formula & symmetry & case & theory & result & experimental value \\
\hline
CuBS2 & Pmc21 & (120) surface & r²SCAN & surface energy 0.32 J/m² & - \\
CdNa$_2$SiO$_4$ & Pc, no. 7 & - & r²SCAN & formation energy -2.22 eV per atom & - \\
PtNiCo$_2$ (010) & Cmcm, no. 63 & - & r²SCAN & work function 4.98 eV & - \\
Tc$_3$Mo$_2$Nb$_3$ & Pmmm, no. 47 & - & r²SCAN & net magnetic moment 0.00 μB per atom & - \\
YZr2Co2NiSb3 & Imm2 & - & Boltzmann equation in r²SCAN & share of the lattice thermal conductivity that is tunnelling between modes at 300 K by the Boltzmann equation in r2SCAN 2.38 %; ratio of the best direction's lattice thermal conductivity to the worst's at 300 K by the Boltzmann equation in r2SCAN 1.26; lattice thermal conductivity in its worst direction at 300 K by the Boltzmann equation in r2SCAN 9.86 W/(m K); mean width of the phonons, as a share of their frequency, at 300 K by the Boltzmann equation in r2SCAN 0.53 %; mean lattice thermal conductivity in r2SCAN at 300 K 11.5 W/(m K) & - \\
PtLiAsO$_5$ & P$\bar{1}$, no. 2 & temperature: 300 & HSE06 & lattice thermal conductivity in its best direction at 300 K by the Boltzmann equation in HSE06 50.42 W/(m K); mean lattice thermal conductivity with one isotope of each element at 300 K by the Boltzmann equation in HSE06 27.65 W/(m K); share of the heat-carrying phonons' scattering that is by four-phonon collisions at 300 K by the Boltzmann equation in HSE06 4.0 %; free path beyond which half of the heat is carried at 300 K by the Boltzmann equation in HSE06 92.3 nm; lattice thermal conductivity along a at 300 K by the Boltzmann equation in HSE06 50.36 W/(m K); lattice thermal conductivity along b at 300 K by the Boltzmann equation in HSE06 31.88 W/(m K) & - \\
Zn$_2$SbAs & Pca2$_1$, no. 29 & temperature: 600, bands: hse06, carriers: holes, doping: 19 & perturbation theory (r²SCAN) & electronic permittivity, as AMSET was given it 19.7 & - \\
Sr2Mg2O(BO3)2 & R-3m & - & HSE06 & theoretical band gap 3.79 eV & - \\
majindeite (Mo$_3$Mg$_2$O$_8$) & - & - & r²SCAN+U & volume 11.0 Å³ per atom & volume 10.93 Å³/atom (293 K, diffraction) \\
La3BeTiTe3S4 & P63 & - & r²SCAN & bulk modulus 57 GPa & - \\
B2P2H7F3 & P1 & (101) surface & r²SCAN+rVV10 & surface energy 0.15 J/m² & - \\
Mo$_4$Nb$_8$Cr$_2$O$_7$ & P4/mmm, no. 123 & - & r²SCAN & volume 13.1 Å³ per atom & - \\
CrMg$_2$H$_6$ & C2/c, no. 15 & wavelength: 193 & HSE06 with independent particles, at long wavelengths & long-wave refractive index by independent particles on HSE06's bands 2.28; long-wave birefringence by independent particles on HSE06's bands 0.161 & - \\
perovskite cadmium titanate & Pnma, no. 62 & - & G0W0@r²SCAN & theoretical excess of the least direct gap over the band gap by G0W0, before the exciton 0.00 eV & - \\
HfSiTe & P4/nmm & spin-orbit: if heavy & the Boltzmann equation for a metal (on r²SCAN's electron-phonon coupling, with PBEsol's spin-orbit correction) & phonon-limited resistivity at 300 K in r2SCAN, with any correction for spin-orbit coupling 18.69 μΩ cm; phonon-limited resistivity at 300 K along the best direction 12.81 μΩ cm; ratio of the highest to the lowest resistivity by direction 17.85; mean free path of electrons at 300 K in r2SCAN, with any correction for spin-orbit coupling 15.9 nm; Drude lifetime of the electrons at 300 K in r2SCAN, with any correction for spin-orbit coupling 21.8 fs; resistivity at 300 K of a square wire 8 nm wide in r2SCAN, with any correction for spin-orbit coupling 32.3 μΩ cm & - \\
RbCuO2 & Cmcm & temperature: 300 & Boltzmann equation in r²SCAN+U & mean lattice thermal conductivity at 300 K by the Boltzmann equation in r2SCAN+U 5.52 W/(m K); lattice thermal conductivity in r2SCAN+U at 300 K in the worst direction 1.56 W/(m K); ratio of the lattice thermal conductivity in r2SCAN+U at 300 K in the best direction to that in the worst 8.1; mean width of the phonons, as a share of their frequency, in r2SCAN+U at 300 K 3.1 %; share of the lattice thermal conductivity that is tunnelling between modes at 300 K by the Boltzmann equation in r2SCAN+U 4.00 % & - \\